ScSnSe2I in I-4m2 by DFT (PBEsol) => m_e* 0.21 m_0
GdLaO3 in P3m1 by DFT (PBEsol) => calculated VBM–CBM gap 3.30 eV
ZnSiN2 in R-3m, (0001) plane strained biaxially by -3% by DFT (PBE) => strain perpendicular to the (0001) plane 1.135 %
GeSe, two-dimensional structure, biaxially strained in plane by +2% by DFT (PBEsol) => CBM depth below vacuum 3.57 eV
CoAgSn2 in Pmn21 by r2SCAN meta-GGA => density of states within about 0.2 eV of the Fermi energy 0.530 states/eV per atom
Pt2Pd3Ge2Si3 in P3m1 by LAK => calculated VBM–CBM gap 0.00 eV
In3Al2As2Sb3 in Imm2, ε_[001] = -2%, uniaxial by PET-OMat-S (machine-learned potential) => cell volume per atom 30.9 A^3/atom
MoSSe in P-3m1 by rev-vdW-DF2 => Hill-averaged shear modulus G_H 35.19 GPa, VRH Young's modulus 86.43 GPa, c11 193.8 GPa, c12 48.02 GPa, c13 11.86 GPa
PtAuSnGe7 in P1 by DFT (PBEsol) => cell volume per atom 18.8 A^3/atom
GaP by DFT (PBEsol) (remark: without LO-TO splitting) => top zone-centre optical mode 358 cm⁻¹; vs observed: highest zone-centre phonon 367 cm⁻¹ (zinc blende, Raman spectroscopy)
InGaCl2Br2 in C2/m by DFT-LDA => cell volume per atom 24.8 A^3/atom
TiMo2 in P-3m1 by MACE-MPA-0 (machine-learned potential) (remark: without LO-TO splitting) => top zone-centre optical mode 235 cm⁻¹
CoNiCu2 in P3m1, -1.6% biaxial strain in the (0001) plane by PET-OMat-S (machine-learned potential) => strain energy per atom 6.756 meV/atom, mean in-plane stress σ_∥ (positive = tensile) -6.266 GPa
K3Sb in P63/mmc by DFT (PBEsol) => c33 28.95 GPa, c44 4.93 GPa, Poisson's ratio ν_H in the Hill approximation 0.277, longitudinal wave speed c_L in a polycrystal 3.054 km s⁻¹, polycrystalline transverse sound velocity 1.696 km s⁻¹, θ_D from elastic constants 161.9 K
ScVAs2 in R-3m, (0001) plane strained biaxially by +1.6% by DFT (PBE) => density of states within about 0.2 eV of the Fermi energy 0.926 states/eV per atom, mean magnitude of the group velocity on the Fermi surface 2.125 10⁵ m/s, electron spin polarization in an energy window around E_F 76.79 %, largest local magnetic moment (spin contribution) 1.613 Bohr magnetons
RuWCN in P63mc by LAK (remark: doubtful: it includes the strain energy of another functional's geometry) => ΔH_f 0.26 eV atom⁻¹
BaHfNi4Al6 in P6/mmm, -3% uniaxial strain along [1-100] by DFT (PBEsol) => cell volume per atom 15.7 A^3/atom
Cd2TeSe in Cm, ε_[010] = -3%, uniaxial by r2SCAN meta-GGA => longest Cd–neighbour distance in the first coordination sphere 2.829 angstrom, average Poisson strain 1.032 %
ZrVC2 in R-3m by DFT (PBEsol) (remark: without LO-TO splitting) => top zone-centre optical mode 692 cm⁻¹
Cd5SSe2Te2 in R3m by DFT (PBEsol) => lowest q = 0 optical phonon frequency ν_opt (minus sign if imaginary) 21.76 cm⁻¹
SiC in P63mc, (0001) plane strained biaxially by +1% by HSE06@PBE (remark: doubtful: the k-mesh, or the interpolation on it, may be too coarse) => calculated VBM–CBM gap 2.84 eV; vs observed: unstrained SiC (2H, P63mc): band gap 3.3 eV (298 K, indirect, approximate)
SnO2, two-dimensional structure by PBE0@PBE => calculated VBM–CBM gap 5.11 eV
Al4TeSeS2 in Fmm2 by DFT-LDA => density of states within about 0.2 eV of the Fermi energy 0.098 states/eV per atom
GaAl2 in P-3m1 by MACE-MPA-0 (machine-learned potential) => cell volume per atom 17.0 A^3/atom